crystal & space group & system & observed & functional & result \\
\hline
Mo₂GaC MAX phase & P6₃/mmc & uniaxially strained by -1% along [11̄00] & - & OFR2 & D(E) averaged from about 0.2 eV below to about 0.2 eV above E_F 0.562 states/eV per atom \\
Al1 Co2 Fe1 & Fm3̄m & under biaxial strain of -3% in the (001) plane & CoFe0.5Al0.5 (Pm-3m): ordered moment = 2.68 μB (film, 10 nm, for Fe, 300 K, XMCD sum rules) & r²SCAN & D(E) averaged from about 0.2 eV below to about 0.2 eV above E_F 0.261 states/eV per atom; average band velocity magnitude at E_F 6.227 10⁵ m/s; spin polarisation of the electronic states near the Fermi level 42.44 %; maximum site-projected spin moment 2.922 μB; energy relative to the unstrained structure 19.25 meV per atom; average in-plane normal stress (+ tensile, − compressive) -9.219 GPa \\
D019 WCo₃ & P6₃/mmc & uniaxially strained by -3% along [0001] & - & LDA+SOC & D(E) averaged from about 0.2 eV below to about 0.2 eV above E_F 0.971 states/eV per atom; maximum site-projected spin moment 0.102 μB; largest orbital moment magnitude on any atom 0.004 μB \\
Sc3ZnN & P63/m & - & - & HISS & D(E) averaged from about 0.2 eV below to about 0.2 eV above E_F 0.139 states/eV per atom \\
Co1 Rh4 Ti5 & P4/mmm & - & - & DFT-LDA & D(E) averaged from about 0.2 eV below to about 0.2 eV above E_F 1.275 states/eV per atom \\
C2 Nb1 Sc1 & R3̄m & - & - & r2SCAN-L & D(E) averaged from about 0.2 eV below to about 0.2 eV above E_F 0.149 states/eV per atom \\
CdCu3O4 & R3m & - & - & DFT-LDA & D(E) averaged from about 0.2 eV below to about 0.2 eV above E_F 0.931 states/eV per atom \\
In1 Ir2 Y2 & Immm & under biaxial strain of +1.5% in the (100) plane & - & GGA-PBEsol & D(E) averaged from about 0.2 eV below to about 0.2 eV above E_F 0.668 states/eV per atom; energy relative to the unstrained structure 4.658 meV per atom; average in-plane normal stress (+ tensile, − compressive) 2.209 GPa \\
TiAlCo4 & F-43m & - & - & PBEsol+SOC & D(E) averaged from about 0.2 eV below to about 0.2 eV above E_F 1.345 states/eV per atom; maximum site-projected spin moment 0.850 μB; largest orbital moment magnitude on any atom 0.053 μB \\
Sr3Ga2SnGe & Imm2 & - & - & r²SCAN & D(E) averaged from about 0.2 eV below to about 0.2 eV above E_F 0.270 states/eV per atom \\
LaAgZn2 & Fm-3m & - & - & r2SCAN-L & D(E) averaged from about 0.2 eV below to about 0.2 eV above E_F 0.433 states/eV per atom; average band velocity magnitude at E_F 4.625 10⁵ m/s \\
ordered Ta₀.₅Nb₀.₅ & P2₁/m & - & - & TPSS & D(E) averaged from about 0.2 eV below to about 0.2 eV above E_F 1.395 states/eV per atom; average band velocity magnitude at E_F 4.117 10⁵ m/s \\
1T-molybdenum ditelluride & - & - & - & mTASK & D(E) averaged from about 0.2 eV below to about 0.2 eV above E_F 0.305 states/eV per atom; average band velocity magnitude at E_F 3.432 10⁵ m/s \\
Al1 Au4 Sc1 & F4̄3m & - & - & r²SCAN & D(E) averaged from about 0.2 eV below to about 0.2 eV above E_F 0.235 states/eV per atom \\
La3AuIn2 & P4/mmm & - & - & DFT-LDA & D(E) averaged from about 0.2 eV below to about 0.2 eV above E_F 0.970 states/eV per atom \\
Hf1 Y1 Zn4 & P4/mmm & using the YHfCu₄ cell parameters & - & r²SCAN & D(E) averaged from about 0.2 eV below to about 0.2 eV above E_F 0.745 states/eV per atom; directionally averaged bare plasma frequency 4.141 eV; Drude plasma frequency for light polarized in the basal plane 3.667 eV; intraband plasma energy for polarisation parallel to the c axis 4.953 eV; orientationally averaged ρλ figure of merit 12.08 10⁻¹⁶ Ω m²; in-plane ρλ product 14.51 10⁻¹⁶ Ω m² \\